DFT results

## Pb3ZrTi2O9 (space group Cmm2)
PBE+U results
harmonic average of the effective mass of holes over crystal directions: 0.548 m₀

## Li3CuO3 (space group P42/mnm), +3% biaxial strain in the (001) plane
B3LYP results
calculated minimum direct energy gap: 3.169 eV

## AlB3N2Sb2 (space group P3m1)
DFT-PBEsol results
ΔHf: 0.2 eV atom⁻¹

## hcp rhenium (space group P63/mmc), +0.75% isotropic strain within the (0001) plane
EAM (force field) results
frequency of the lowest Γ-point optical mode (negative values denote imaginary frequencies): 129.2 cm^-1

## Sn4C3Ge (space group P3m1)
PW91 results
density of states within about 0.2 eV of the Fermi energy: 0.240 states/eV per atom

## tetragonal RuTiSr2O6 (space group I4/m), +0.5% isotropic strain within the (100) plane
DFT-PBE results
density of states within about 0.2 eV of the Fermi energy: 0.590 states/eV per atom
strain energy Es: 0.510 meV/atom
mean in-plane normal stress in the tension-positive convention: 1.549 GPa

## orthorhombic Zn2PbSeTe2 (space group Imm2)
mBJ results
remark: doubtful
electron effective mass: 0.37 m₀

## cubic yttrium(III) phosphide (space group Fm-3m)
DFT-PBE results
average volume per atom: 23 Å³ per atom
measured: volume = 22.69 Å³/atom (diffraction)

## monoclinic GaCuCl4 (space group P2/m)
DFT (LDA) results
remark: doubtful: it includes the strain energy of another functional's geometry
ΔHf: -1.0 eV atom⁻¹

## hexagonal germanium(IV) oxide
DFT-PBEsol results
lattice parameter a: 4.987 Å
cell parameter along the c axis: 5.691 Å
ρ_calc: 4.253 g/cm^3
mean distance to the closest neighbouring atom: 1.752 Å
measured: a = 4.986, c = 5.647 Å (hexagonal), density = 4.2797 g/cm³ (quartz form, X-ray)

## orthorhombic NiCo2RuSi8 (space group Cmmm), +2% isotropic strain within the (001) plane
LDA (VWN) results
density of states within about 0.4 eV of the Fermi energy: 0.355 states/eV per atom

## CoPt3Ge2Si2 (space group Pm)
PW91 results
density of states within about 0.2 eV of the Fermi energy: 0.292 states/eV per atom